{"compound": "Au6Pt5", "space_group": "Immm", "method": "PBEsol", "near-Fermi-level density of states (DOS, window half-width ≈ 0.4 eV) [states/eV per atom]": 0.803}
{"compound": "Ti-W compound TiW", "space_group": "I4₁/amd", "method": "AM05", "near-Fermi-level density of states (DOS, window half-width ≈ 0.4 eV) [states/eV per atom]": 1.437}
{"compound": "Ti-Ru compound Ti₁₅Ru", "space_group": "Pm3̄m", "method": "SG4", "near-Fermi-level density of states (DOS, window half-width ≈ 0.4 eV) [states/eV per atom]": 1.777}
{"compound": "Mn-Ir-Pd-Ni compound Mn₃Ir₂PdNi₆", "space_group": "Pmm2", "method": "PBEsol", "near-Fermi-level density of states (DOS, window half-width ≈ 0.4 eV) [states/eV per atom]": 1.096, "spin polarization P close to the Fermi level [%]": 22.61, "maximum spin magnetic moment on a single atom [μB]": 3.292}
{"compound": "iron monoxide", "space_group": "P6₃/mmc", "system": "parallel spins", "experiment": "FeO (Fm-3m): ordered moment = 4.03 μB (for Fe, for the composition Fe₀.₉₉O, at 8 K, by neutron diffraction, on a powder)", "method": "PBEsol+SOC", "near-Fermi-level density of states (DOS, window half-width ≈ 0.4 eV) [states/eV per atom]": 0.641, "maximum spin magnetic moment on a single atom [μB]": 3.578, "max. abs. orbital moment on a single atom [μB]": 0.057}
{"compound": "hafnium niobium tin sulfide HfNbSnS₆", "space_group": "P3̄1m", "method": "HSE06+D3(BJ)", "near-Fermi-level density of states (DOS, window half-width ≈ 0.4 eV) [states/eV per atom]": 0.283}
{"compound": "Hf-Zr-Pt-Cu compound Hf₅Zr₃Pt₂Cu₂", "space_group": "Cm", "system": "at 3 GPa", "method": "SG4", "near-Fermi-level density of states (DOS, window half-width ≈ 0.4 eV) [states/eV per atom]": 0.670}
{"compound": "zirconium nickel germanide Zr₃Ni₄Ge₄", "space_group": "Immm", "system": "applied [100]–[010] shear of +3%", "method": "r2SCAN", "near-Fermi-level density of states (DOS, window half-width ≈ 0.4 eV) [states/eV per atom]": 0.405, "strain energy [meV per atom]": 4.845, "shear stress [GPa]": 3.463}
{"compound": "La-Co-Ga compound La₂CoGa₈", "space_group": "P4/mmm", "method": "PBEsol", "near-Fermi-level density of states (DOS, window half-width ≈ 0.4 eV) [states/eV per atom]": 0.404}
{"compound": "HfZr₂S₂Te₃Se", "space_group": "P1", "system": "Cm-ordered, unlike-pair fraction 44%", "method": "r2SCAN+D3(BJ)", "near-Fermi-level density of states (DOS, window half-width ≈ 0.4 eV) [states/eV per atom]": 0.183}
{"compound": "Zr2Ni12Si7", "space_group": "P-3", "method": "HSE06", "near-Fermi-level density of states (DOS, window half-width ≈ 0.4 eV) [states/eV per atom]": 0.360}
{"compound": "NiAg2Cu2Ir2", "space_group": "P1", "system": "Cm order with 82% unlike pairs", "method": "WC", "near-Fermi-level density of states (DOS, window half-width ≈ 0.4 eV) [states/eV per atom]": 1.148}
{"compound": "tungsten aluminum selenide WAlSe₄", "space_group": "Pmmm", "method": "HSE06", "near-Fermi-level density of states (DOS, window half-width ≈ 0.4 eV) [states/eV per atom]": 0.367}
{"compound": "Pu-In compound PuIn₂", "space_group": "Cmmm", "system": "under biaxial strain of +1.5% in the (100) plane", "method": "optB86b-vdW", "remark": "not the ground state", "near-Fermi-level density of states (DOS, window half-width ≈ 0.4 eV) [states/eV per atom]": 2.482, "maximum spin magnetic moment on a single atom [μB]": 5.227}
{"compound": "cobalt platinum nickel silicide CoPtNi₆Si₈", "space_group": "Pm", "system": "under biaxial strain of -3% in the (001) plane", "method": "r2SCAN", "near-Fermi-level density of states (DOS, window half-width ≈ 0.4 eV) [states/eV per atom]": 0.256, "mean in-plane stress σ_∥ (positive = tensile) [GPa]": -7.942}
{"compound": "Pd5Co2SiGe3", "space_group": "P3m1", "system": "on the lattice of Ni5Co2SiGe3", "method": "r2SCAN", "near-Fermi-level density of states (DOS, window half-width ≈ 0.4 eV) [states/eV per atom]": 0.412}
{"compound": "Sc₄SiPS₂", "space_group": "Cmme", "method": "optB88-vdW", "near-Fermi-level density of states (DOS, window half-width ≈ 0.4 eV) [states/eV per atom]": 0.265}
{"compound": "W-Cr compound W₄Cr₉", "space_group": "R3̄m", "method": "PBEsol", "near-Fermi-level density of states (DOS, window half-width ≈ 0.4 eV) [states/eV per atom]": 1.115, "arithmetic mean of the Voigt and Reuss shear moduli [GPa]": 98.21, "modulus of elasticity (Hill average) [GPa]": 265.1, "C11 [GPa]": 426.5, "C12 [GPa]": 252.3, "C13 [GPa]": 203.6}
{"compound": "Li-Mg-Ni-Ag compound Li₇Mg₅Ni₄Ag₂", "space_group": "Cm", "system": "under biaxial strain of -0.5% in the (001) plane", "method": "HSE06", "near-Fermi-level density of states (DOS, window half-width ≈ 0.4 eV) [states/eV per atom]": 0.315}
{"compound": "Sc₂Fe₂CSn₂", "space_group": "C2/m", "system": "↑↓↑↓ spin stacking of (010) planes", "method": "r2SCAN", "near-Fermi-level density of states (DOS, window half-width ≈ 0.4 eV) [states/eV per atom]": 0.516, "maximum spin magnetic moment on a single atom [μB]": 2.519, "energy difference E − E(FM start) [meV per Fe atom]": 165.3}
{"compound": "Ag2O", "space_group": "Pnma", "method": "AM05", "near-Fermi-level density of states (DOS, window half-width ≈ 0.4 eV) [states/eV per atom]": 0.247}
{"compound": "C₁₄H₈AuBi₆O₂", "space_group": "P1̄", "system": "at 3 GPa", "method": "r2SCAN+D3(BJ)", "near-Fermi-level density of states (DOS, window half-width ≈ 0.4 eV) [states/eV per atom]": 0.110}
{"compound": "GePb₁₀C₃", "space_group": "R3m", "method": "SOGGA", "near-Fermi-level density of states (DOS, window half-width ≈ 0.4 eV) [states/eV per atom]": 0.486}
{"compound": "Co-Ru-Sn compound CoRu₅Sn₆", "space_group": "C2/m", "system": "biaxially strained by +2.4% in the (001) plane, cell otherwise fixed", "method": "LDA", "near-Fermi-level density of states (DOS, window half-width ≈ 0.4 eV) [states/eV per atom]": 1.217, "spin polarization P close to the Fermi level [%]": -20.02, "maximum spin magnetic moment on a single atom [μB]": 1.030}
{"compound": "lanthanum manganese oxide La₃Mn₂O₇", "space_group": "I4/mmm", "method": "PBEsol", "near-Fermi-level density of states (DOS, window half-width ≈ 0.4 eV) [states/eV per atom]": 0.315, "spin polarization P close to the Fermi level [%]": -34.97}
{"compound": "Pd-Al-Pb compound Pd₆AlPb", "space_group": "Amm2", "method": "PBEsol", "near-Fermi-level density of states (DOS, window half-width ≈ 0.4 eV) [states/eV per atom]": 0.652}
{"compound": "silver iron tin selenide AgFeSnSe₄", "space_group": "Imma", "system": "under biaxial strain of +2% in the (001) plane", "method": "r2SCAN", "near-Fermi-level density of states (DOS, window half-width ≈ 0.4 eV) [states/eV per atom]": 0.272, "spin polarization P close to the Fermi level [%]": -34.33, "maximum spin magnetic moment on a single atom [μB]": 1.221}
{"compound": "rubidium nickel oxide Rb₃NiO₂", "space_group": "P4₂/mnm", "system": "+2.25% axial strain in the [110] direction", "method": "PBEsol", "near-Fermi-level density of states (DOS, window half-width ≈ 0.4 eV) [states/eV per atom]": 0.469, "spin polarization P close to the Fermi level [%]": -98.00, "maximum spin magnetic moment on a single atom [μB]": 0.755, "strain energy [meV per atom]": 1.977, "uniaxial stress (tension positive) [GPa]": 1.194}
{"compound": "Mn3IrRhSe8", "space_group": "Cm", "system": "at 4 GPa", "method": "r2SCAN", "remark": "not the ground state; doubtful: this method may have relaxed the cell to another structure than the given one", "near-Fermi-level density of states (DOS, window half-width ≈ 0.4 eV) [states/eV per atom]": 0.297, "spin polarization P close to the Fermi level [%]": 54.38, "maximum spin magnetic moment on a single atom [μB]": 4.322}
{"compound": "La-Y-Ni compound La₂YNi₉", "space_group": "R3̄m", "system": "applied [0001]–[11̄00] shear of +3.38%", "method": "r2SCAN", "near-Fermi-level density of states (DOS, window half-width ≈ 0.4 eV) [states/eV per atom]": 0.926, "strain energy [meV per atom]": 2.320, "shear stress [GPa]": 1.495}
{"compound": "strontium titanium iron oxide Sr₃TiFe₂O₉", "space_group": "P4/mmm", "system": "+1.6% axial strain in the [110] direction", "method": "LDA", "near-Fermi-level density of states (DOS, window half-width ≈ 0.4 eV) [states/eV per atom]": 0.219, "spin polarization P close to the Fermi level [%]": -31.65, "maximum spin magnetic moment on a single atom [μB]": 2.611}
{"compound": "Mn-Fe-Ir compound MnFe₁₁Ir₄", "space_group": "Pm3̄m", "system": "under biaxial strain of +1.6% in the (001) plane", "method": "r2SCAN+rVV10", "near-Fermi-level density of states (DOS, window half-width ≈ 0.4 eV) [states/eV per atom]": 0.581, "spin polarization P close to the Fermi level [%]": -40.22, "maximum spin magnetic moment on a single atom [μB]": 3.568}